Q: What does r2SCAN meta-GGA give for rutile HfO2?
A: The atomic volume is 12.6 Å3/atom.
Experiment gives HfO2 (P21/c) a volume of 11.53 Å³/atom (diffraction).

Task: estimate the PET-OMat-S (machine-learned potential) result for Ni2PbZn (Fm-3m).
Answer: atomic volume 14.8 Å3/atom

Q: What does RPBE give for beta-AlCo?
A: The atomic volume is 11.9 Å3/atom.

Q: What does PET-OMAD-S (machine-learned potential) give for Ta4Ru2C3N3 (P-62m)?
A: The atomic volume is 10.5 Å3/atom.